Computed values

SbN9 in R-3, at 1 GPa by rev-vdW-DF2 → average volume per atom 14 A^3/atom
Pb3SnTe4 in Cmmm by SCAN → average volume per atom 34 A^3/atom
AgFeIr2 in Fm-3m by SOGGA → average volume per atom 14 A^3/atom
Ga2Al3P5 in Cm, -0.75% uniaxial strain along [100] by MACE-MPA-0+D3(BJ) (machine-learned potential) → average volume per atom 20 A^3/atom
Al5P2AsSb2 in R3m by r2SCAN meta-GGA → average volume per atom 24 A^3/atom
CdHg2Te3 in Cmc2_1 by DFT (PBEsol) → average volume per atom 35 A^3/atom
Ba4Cu2Au in P1, Cm order by DFT (PBEsol) → average volume per atom 36 A^3/atom
CaScPd2As2 in P-3m1 by DFT (PBEsol) → average volume per atom 19 A^3/atom
Pb2Zn2SSe3 in R3m by DFT (PBEsol) → average volume per atom 28 A^3/atom
HfTi2PdNi3P4 in Pm, at 4 GPa by r2SCAN meta-GGA → average volume per atom 14 A^3/atom
MoRu5 in Cmmm, +1% biaxial strain in the (001) plane by DFT (PBEsol) → average volume per atom 14 A^3/atom
Mg2AlSi2 in Immm, -1.6% uniaxial strain along [010] by DFT (PBEsol) → average volume per atom 18 A^3/atom
CoNiFeCu in Pmm2, -1.5% biaxial strain in the (001) plane by EAM (force field) → average volume per atom 11 A^3/atom
Sc2BC2 in I4/mmm by DFT (PBEsol) → average volume per atom 12 A^3/atom
krypton in P6_3/mmc, at 1.5 GPa by PET-MAD-S 1.6+D3(BJ) (machine-learned potential) → average volume per atom 36 A^3/atom
HfTi2Ga4 in Immm by DFT (PBEsol) → average volume per atom 16 A^3/atom
ScB2N3 in P63/m by rVV10 → average volume per atom 10 A^3/atom
MoCoNi2Si5 in Imm2, -1% biaxial strain in the (100) plane by r2SCAN meta-GGA → average volume per atom 13 A^3/atom
Fe3Ni in P2/m, +2% uniaxial strain along [100] by DFT (PBEsol) → average volume per atom 11 A^3/atom
orthorhombic silicon disulfide in Ibam by MACE-MPA-0+D3(BJ) (machine-learned potential) → average volume per atom 24 A^3/atom; vs experiment: volume 24.65 Å³/atom (diffraction)
MgZrPd2 in Cmmm, +4.5% biaxial strain in the (100) plane by PET-OMAD-S (machine-learned potential) (remark: doubtful: it relaxed to a cell whose proportions differ from the given one's by over 8%) → average volume per atom 18 A^3/atom
Hf5Se4 in I4/m by SevenNet-0 (machine-learned potential) → average volume per atom 22 A^3/atom
MgAsP in C222 by HSE06 hybrid DFT → average volume per atom 23 A^3/atom
C2H7N3O2 in P-1 by MACE-MPA-0+D3(BJ) (machine-learned potential) → average volume per atom 9 A^3/atom; vs experiment: volume 7.98 Å³/atom (293 K, diffraction)
Ge3SSe5 in P31m by vdW-DF2 → average volume per atom 26 A^3/atom
C4H4O2 in P-1, at 2 GPa by rVV10 → average volume per atom 9 A^3/atom; vs experiment: C4H4O2 (P-1) at ambient pressure: volume 9.67 Å³/atom (298 K, diffraction)
Nb5B6 in Cmmm, +1.5% uniaxial strain along [010] by r2SCAN meta-GGA → average volume per atom 11 A^3/atom
sulfur in Pnnm, at 3 GPa by rev-vdW-DF2 → average volume per atom 21 A^3/atom; vs experiment: S (Pnnm) at ambient pressure: volume 26.05 Å³/atom (diffraction)
Cu2HgSnSSe3 in Cm, -0.5% uniaxial strain along [001] by vdW-DF-cx → average volume per atom 24 A^3/atom
SbCl5 in P63/mmc, at 0.5 GPa by rev-vdW-DF2 → average volume per atom 30 A^3/atom; vs experiment: SbCl5 (P63/mmc) at ambient pressure: volume 32.43 Å³/atom (diffraction)
C11H17NSe3 in P1 by HSE06+D3 (remark: doubtful: the cell isn't fully relaxed) → average volume per atom 11 A^3/atom
ZrTiS4 in P2/m by rev-vdW-DF2 → average volume per atom 21 A^3/atom